## TiHfC₂ in P6₃mc
PET-MAD-S 1.6 (machine-learned potential) results
elastic modulus C11: 217.4 GPa
elastic modulus C12: 235.7 GPa
elastic modulus C13: 88.05 GPa
elastic modulus C33: 272.4 GPa
elastic modulus C44: 94.97 GPa

## Cd₄HgTe₅ in R3m
PBE results
remark: doubtful: the gap is so narrow that the bands may be inverted
electron effective mass: 0.03 m0

## GdIr4Sn12 in Im-3
PBE+U results
E_f: -0.18 eV per atom

## Sr2HfMnO6 in P4/mmm
PBE+U results
remark: not the ground state
total magnetic moment per atom: 0.33 μ_B/atom

## AlLa in Pm3̄m
PET-OMat-S (machine-learned potential) results
G_VRH: 29.99 GPa
Hill-averaged Young's modulus: 74.87 GPa
elastic modulus C11: 70.04 GPa
elastic modulus C12: 39.36 GPa
elastic modulus C44: 46.87 GPa
Poisson's ratio (Hill): 0.248

## Fe₂Cu₂InAl in P6̄m2, at 2.5 gigapascals
PBE results
DOS at E_F: 0.999 states/eV per atom
degree of spin polarisation around E_F: -65.04 %
largest local magnetic moment (spin contribution): 2.347 μ_B

## Pb₂SnTiO₆ in Pmm2
TPSS results
remark: doubtful: it includes the strain energy of another functional's geometry
E_f: -1.92 eV per atom

## CdHgAsBr in R3m, at the lattice parameters of CdHgAsCl
PBE results
mean distance to the closest neighbouring atom: 2.654 Å
average Br-site bond length (4 nearest neighbors): 2.976 Å

## AgTe3 in Im-3m, +1.5% uniaxial strain along [111]
PBE results
remark: doubtful
N(E) within ~0.2 eV of E_F: 0.417 states/eV per atom
average band velocity magnitude at E_F: 8.059 10⁵ m/s

## Co2GeWO7 in Cm
PBEsol results
remark: doubtful: the gap is so narrow that the bands may be crossed or inverted
calculated energy gap: 0.04 eV

## GaB₂AsSb₂ in P3m1
PET-OMat-S (machine-learned potential) results
elastic modulus C44: 34.93 GPa
Poisson's ratio (Hill): 0.298
estimated Vickers hardness (empirical correlation): 5.238 GPa
polycrystalline longitudinal sound velocity: 4.609 km/s
polycrystalline shear wave velocity: 2.471 km/s
θ_D from the mean sound velocity: 302.9 K

## Zn₂SnSiO₆ in R3, (0001) in-plane biaxial strain of +2.4%
PBE results
hole eff. mass (directional harmonic avg.): 2.858 m0
energy relative to the unstrained structure: 14.24 meV/atom
average in-plane normal stress (+ tensile, − compressive): 8.619 GPa

## V2CP MAX phase in P63/mmc
LAK results
E_f: -0.73 eV per atom

## ScTiCu₂ in P4/mmm, -3.6% biaxial (001) strain at constant perpendicular cell length
PBEsol results
N(E) within ~0.2 eV of E_F: 1.070 states/eV per atom
average band velocity magnitude at E_F: 2.469 10⁵ m/s
degree of spin polarisation around E_F: 14.42 %
largest local magnetic moment (spin contribution): 0.342 μ_B
energy relative to the unstrained structure: 34.77 meV/atom
average in-plane normal stress (+ tensile, − compressive): -10.58 GPa

## SrY₂CoO₅ in Immm, AFM, alternating (110) planes
PBEsol results
calculated energy gap: 0.00 eV

## In₃AlO₆ in Cm, at 4 gigapascals
RPBE results
calculated minimum direct band gap: 1.619 eV

## Sn₂GeSiO₈ in I4̄
LDA results
ρ: 6.591 g/cm3
mean distance to the closest neighbouring atom: 1.781 Å
a: 4.721 Å
c: 10.54 Å
average Sn-site bond length (8 nearest neighbors): 2.170 Å

## SnGe₉ in Imm2
PBEsol results
remark: doubtful
N(E) within ~0.2 eV of E_F: 0.030 states/eV per atom

## rock-salt strontium monotelluride in Fm3̄m, (001) in-plane biaxial strain of +0.8%
LDA results
remark: without LO-TO splitting
highest phonon wavenumber at q = 0 (without LO–TO splitting): 128 cm^-1

## TiNbC in R3m
MACE-MPA-0 (machine-learned potential) results
elastic modulus C11: 325.7 GPa
elastic modulus C12: 141.2 GPa
elastic modulus C13: 86.10 GPa
elastic modulus C33: 235.7 GPa
elastic modulus C44: 1.37 GPa

## zinc-blende BP in F-43m
GFN1-xTB (tight binding) results
G_VRH: 135.0 GPa
Hill-averaged Young's modulus: 317.3 GPa
elastic modulus C11: 304.5 GPa
elastic modulus C12: 92.05 GPa
elastic modulus C44: 158.4 GPa
Poisson's ratio (Hill): 0.175
measured: shear modulus = 136 GPa, Young's modulus = 362 GPa (polycrystal, nanoindentation), C11 = 354 GPa (single crystal, picosecond interferometry at room temperature), C12 = 100 GPa (zincblende, 298 K, Brillouin scattering), C44 = 160 GPa (293 K), Poisson's ratio = 0.15 (polycrystal, derived from nanoindentation modulus and X-ray bulk modulus)

## Ca2GaSb in Amm2
LDA results
V/N: 26.0 Å³ per atom

## SnGePb6 in P-42m, +0.75% biaxial strain in the (001) plane
PBE results
V/N: 40.5 Å³ per atom

## Sn₂PbSi in Pmm2, (001) in-plane biaxial strain of -1.5%
MACE-MPA-0 (machine-learned potential) results
energy relative to the unstrained structure: 1.598 meV/atom
average in-plane normal stress (+ tensile, − compressive): -0.532 GPa

## SnPtS₄ in P3m1, (0001) in-plane biaxial strain of -0.8%
PBE+D3(BJ) results
static k value: 14.6

## Co₂PtSi₆ in Immm
SevenNet-l3i5 (machine-learned potential) results
incompressibility: 152 GPa

## ScYAl2O6 in R3
MACE-MPA-0 (machine-learned potential) results
elastic modulus C44: 94.16 GPa
Poisson's ratio (Hill): 0.250
polycrystalline longitudinal sound velocity: 7.926 km/s
polycrystalline shear wave velocity: 4.579 km/s
θ_D from the mean sound velocity: 695.7 K

## Zr₃Ta₃Ga₄ in Amm2, +1.6% biaxial (001) strain at constant perpendicular cell length
PBE results
mean distance to the closest neighbouring atom: 2.670 Å
minimum first-shell coordination distance d_min of Ga: 2.495 Å
first-shell Ga bond distance (max.): 2.913 Å

## simple cubic elemental bismuth
PBE results
remark: doubtful
average band velocity magnitude at E_F: 16.41 10⁵ m/s

## Ti₂CSi in R3̄m, (101̄0) in-plane biaxial strain of +1.5%
MACE-MPA-0 (machine-learned potential) results
V/N: 13.3 Å³ per atom

## L12 Ni₃Pt in Pm3̄m
optB86b-vdW results
V/N: 11.9 Å³ per atom

## L10 MgIn, (110) in-plane biaxial strain of -1%
PBE results
lowest Γ-point phonon frequency excluding acoustic modes (imaginary reported as negative): 123.4 cm^-1